Computed values

According to GGA-PBEsol, Rb3LuBrCl5 in P1, No. 1 has a mean electronic relative permittivity of 2.598 and a long-wavelength refractive index (mean over directions) of 1.612.

According to r²SCAN, TiW5Al2C4 in P3m1, No. 156 has a volume of 12.4 Å³/atom.

At the GGA-PBEsol level, HgTl2PbCl4 in C2/m, No. 12 (-1% biaxial strain in the (100) plane) shows a volume of 29.4 Å³/atom.

According to r²SCAN, Ca2ScAg3 in P4/mmm, No. 123 has a volume of 23.1 Å³/atom.

According to r2SCAN+SOC, W3Mo3Al2C4 in P-3m1, No. 164 has a volume of 12.4 Å³/atom.

According to SOGGA11, Na2AcBiSe4 in P2/m, No. 10 has a formation energy of -1.16 eV/atom.

According to r²SCAN, SrPb2Bi in P4/mmm, No. 123 has a volume of 31.8 Å³/atom.

According to GGA-PBEsol, Zr2WIn in P4/mmm has a resistivity at 300 K of 31.5 μΩ cm.

At the rVV10 level, CdGeBr4 in C2/m, No. 12 shows a volume of 29.7 Å³/atom.

According to HSE06+D3(BJ), Te4Bi3AsSe2 in Cm, No. 8 has a computed band gap of 0.32 eV.

According to GGA-PBEsol, In2ScAl2N5 in R3m, No. 160 (on the lattice of In2GaAl2N5) (remark: doubtful) has a mean electronic relative permittivity of 6.261 and a long-wavelength refractive index (mean over directions) of 2.502.

At the PET-OMat-S (machine-learned potential) level, CaPb4Se2S3 in C2/m, No. 12 shows a transverse speed of sound in a polycrystal of 1.983 km/s and an elastic Debye temperature of 217.3 K.

According to r²SCAN, BaCaZnAg in Amm2, No. 38 has a resistivity at 300 K of 34.1 μΩ cm.

According to LAK, TiGaAl in P4/nmm, No. 129 has a density of states within about 0.2 eV of the Fermi level of 0.489 states/eV per atom.

At the r²SCAN level, SrCaAg2 in P4/mmm shows a formation energy of -0.26 eV/atom.

Experimentally, unstrained CdF2 (Fm-3m) has a smallest direct gap of 8.4 eV. At the GW (G₀W₀@HSE06) level, fluorite cadmium fluoride (-0.75% uniaxial strain along [111]) shows a computed smallest direct gap of 7.208 eV.